| Formula | Space group | Case | Method | Remark | Theoretical Eg [eV] | experiment |
|---|---|---|---|---|---|---|
| cubic perovskite potassium niobate | - | +2% (001) biaxial strain, out-of-plane dimension fixed | GW (G0W0 from LDA) | - | 2.41 | - |
| cadmium indium selenide | I4̄2m | - | GLLB-SC | - | 1.65 | CdIn2Se4 (P-42m): band gap 1.55 eV (photocurrent spectral response in a photoelectrochemical cell) |
| Zn₂SrSb₂ | P3̄m1 | 4 GPa | DFT-LDA | - | 0.00 | Zn2SrSb2 (P-3m1) at ambient pressure: band gap 0.27 eV (polycrystal, thermal gap from the Seebeck maximum) |
| Sn₂AuAg₅ | Pmm2 | - | DFT (r2SCAN) | - | 0.00 | - |
| Zn₂MgSe₃ | Pmm2 | - | DFT (PBE) | - | 1.51 | - |
| NbSnS4 | P2/m | - | PBE+D3(BJ) | - | 0.00 | - |
| Zn₂SeTe | C222 | in the unit cell of Mn₂SeTe | DFT (PBEsol) | - | 0.80 | unstrained ZnSe0.5Te0.5 (alloy, F-43m): band gap 2.12 eV |
| MoWS₃Te | P3m1 | - | DFT (r2SCAN) | - | 0.26 | - |
| arsenic sulfoiodide | Pnma | ε_biax = +1% in the (001) plane | PBE0@PBE | - | 2.69 | - |
| zinc-blende SiGe | F4̄3m | - | hybrid DFT (HSE06) | - | 1.17 | Si0.5Ge0.5 (alloy, amorphous): optical gap 1.45 eV (film, hydrogenated a-Si,Ge:H, about 50 at.% Ge, glow discharge, Tauc plot) |
| Ti₃WSe₄Te₄ | P3m1 | in the unit cell of WMo₃Se₄Te₄ | DFT-LDA | - | 0.00 | - |
| In4Ga2P3As3 | Cm | +5.4% shear strain between [001] and [010] | DFT-LDA | - | 0.00 | - |
| VNiSbO₆ | Cc | - | hybrid DFT (HSE06) | not the ground state | 2.45 | - |
| Bi₄SeS | P3̄m1 | - | PBE+D3(BJ) | - | 0.00 | - |
| Cs2CuF6 | Fm-3m | -1.5% biaxial strain in the (001) plane | PW91 | - | 0.00 | - |
| SnHf₂SiO₈ | Cmmm | - | mBJ | - | 3.70 | - |